Computed values

At the r2SCAN+D4 level, monoclinic Sb2SSe2 in C2/m shows a mean atomic volume of 26 Å^3/atom.
At the BLYP level, tetragonal Ca2NiAuN in P4/mmm shows a mean atomic volume of 19 Å^3/atom.
According to PET-MAD-S 1.6 (machine-learned potential), Cd2ZnSe3 in P3m1 has a mean atomic volume of 27 Å^3/atom.
At the r2SCAN+D3(BJ) level, 3R-Lu2CCl2 shows a mean atomic volume of 20 Å^3/atom.
According to PBEsol, monoclinic Ga2SSe2 in Cm has a mean atomic volume of 23 Å^3/atom.
According to SOGGA, monoclinic Ag4Ni in C2/m has a mean atomic volume of 15 Å^3/atom.
At the r²SCAN level, TiPtAl2 in P4/mmm shows a mean atomic volume of 15 Å^3/atom.
At the PET-OMAD-S (machine-learned potential) level, CuAu-type copper indium ditelluride shows a mean atomic volume of 30 Å^3/atom. Measurements on CuInTe2 (I-42d) find a volume of 29.33 Å³/atom (diffraction).